First-principles data

[HSE] scheelite-type BaWO4 (space group I41/a), +2% biaxial strain in the (001) plane: computed energy gap = 6.3 eV
[r²SCAN] V2MgO6 (space group Amm2, no. 38): lowest Γ-point phonon frequency excluding acoustic modes (imaginary reported as negative) = 61.28 cm⁻¹
[HSE] FeSi (space group Pm-3m, no. 221): density of states within about 0.4 eV of the Fermi energy = 0.069 states/eV per atom
[EV93] CsCdBiCl6 (space group P312): ε_∞ (isotropic average) = 2.766, directionally averaged long-wavelength refractive index = 1.663, optical anisotropy Δn (n_e − n_o) = -0.130
[HSE] La4Pd3PtBi4 (space group P-43m): bulk modulus B_0 = 78 GPa
[GGA-PBEsol] TaVZr2 (space group R-3m, no. 166) (remark: not the ground state): density of states within about 0.4 eV of the Fermi energy = 1.623 states/eV per atom, VRH shear modulus G = 24.51 GPa, E_Hill = 68.97 GPa, single-crystal elastic constant C11 = 155.1 GPa, single-crystal elastic constant C12 = 106.7 GPa, single-crystal elastic constant C13 = 106.1 GPa
[GGA-PBEsol] TiTa7 (space group P4/mmm), on the lattice of TiMo7: density of states within about 0.2 eV of the Fermi energy = 1.335 states/eV per atom
[SevenNet-0 (machine-learned potential)] ZrSc2CaO6 (space group R-3, no. 148): single-crystal elastic constant C44 = 31.56 GPa, ν (Hill average) = 0.263, longitudinal acoustic velocity (polycrystalline average) = 6.619 km s⁻¹, isotropic aggregate V_S = 3.755 km s⁻¹, Debye temperature from elastic wave velocities = 510.7 K
[GGA-PBEsol] Mg2RbCsSb2 (space group P4mm, no. 99): volume per atom = 35 Å³ per atom
[r²SCAN] AlGa3PAs2Sb (space group P1) (remark: doubtful): average electron effective mass = 0.16 m0
[r2SCAN+rVV10] Pb3PtSr (space group I4mm, no. 107), at 5 GPa: volume per atom = 27 Å³ per atom
[WC] TlCu3S2 (space group C2/m) (remark: doubtful: it includes the strain energy of another functional's geometry): E_form = -0.2 eV/atom; vs lab value: formation enthalpy -159 kJ/mol (298 K, EMF)
[r²SCAN] CdNaRbTe2 (space group I-4m2, no. 119): volume per atom = 35 Å³ per atom
[r²SCAN] Ni2ZrSi2 (space group I4/mmm, no. 139): bulk resistivity at room temperature = 13 μΩ cm
[MS-B86bl] CaSrBa2S4 (space group P2/m, no. 10): computed E_g (direct) = 2.702 eV
[HSE] Ru2MoTi3 (space group P4/mmm, no. 123) (remark: doubtful: it includes the strain energy of another functional's geometry): E_form = -0.7 eV/atom
[PET-OMat-S (machine-learned potential)] Zn6SeTe5 (space group P-4m2): E_form = -0.5 eV/atom
[r2SCAN+D3(BJ)] ScGaAl2O6 (space group R3m): lowest Γ-point phonon frequency excluding acoustic modes (imaginary reported as negative) = 118.5 cm⁻¹, ε_∞ (isotropic average) = 3.614, directionally averaged long-wavelength refractive index = 1.901, optical anisotropy Δn (n_e − n_o) = -0.062
[SOGGA] ScHgRbF6 (space group P312, no. 149): ε_∞ (isotropic average) = 2.259, directionally averaged long-wavelength refractive index = 1.503, optical anisotropy Δn (n_e − n_o) = -0.125
[r2SCAN+D3(BJ)] CdLi2SiSe4 (space group I-4, no. 82): computed energy gap = 3.0 eV
[GGA-PBEsol] Al2Pt6B (space group Fm-3m, no. 225), on the lattice of Rh6Al2B: computed energy gap = 0.0 eV
[SCAN] In6AlAs6Sb (space group R3m), at 4 GPa: computed energy gap = 0.0 eV
[GGA-PBEsol] LaLiTe2 (space group R-3m, no. 166): harmonic average of the effective mass of holes over crystal directions = 0.593 m0, VRH shear modulus G = 17.07 GPa, E_Hill = 43.84 GPa, single-crystal elastic constant C11 = 62.80 GPa, single-crystal elastic constant C12 = 21.91 GPa
[HSE] PtFrH (space group Cmcm, no. 63): volume per atom = 28 Å³ per atom